Calculated properties

When Sc3ZnN [P63/m] is calculated with r2SCAN meta-GGA, the cell volume per atom is 17.4 Å³/atom.
When PtZr3SSe7 [P3m1] is calculated with r²SCAN+D3(BJ), the calculated direct band gap is 0.921 eV.
In the lab, InAs (P63mc) shows a highest zone-centre phonon of 217.2 cm⁻¹ (nanostructure, 78 K, Raman scattering). We ran PET-MAD-S 1.6 (machine-learned potential) on wurtzite InAs (uniaxial strain ∥ [11-20]: +1%) (remark: without LO-TO splitting) and found that its top zone-centre optical mode is 208 cm-1.
When In6BiPt3 [Cm] is calculated with PET-OMat-S (machine-learned potential), the cell volume per atom is 25.0 Å³/atom.